Calculated properties

* Ir2TeSeF2 (space group #156), 2 + 2 superlattice: PET-MAD-S 1.6+D3(BJ) (machine-learned potential) atomic volume 17.7 Å³ per atom
* LaCuHg2 (space group Cmcm): r²SCAN atomic volume 23.6 Å³ per atom
* MoPt2 (space group Immm): GGA-PBEsol atomic volume 14.9 Å³ per atom; vs expt.: volume 15.06 Å³/atom (diffraction)
* PtNiYbAs2 (space group #123), 2 + 2 superlattice: r²SCAN atomic volume 17.5 Å³ per atom